How well do first-principles methods describe C2H7GdO8S (P-1)?

Volume: calculated: r2SCAN+rVV10 9.05 Å³/atom | expt.: 9.39 Å³/atom (293 K, diffraction)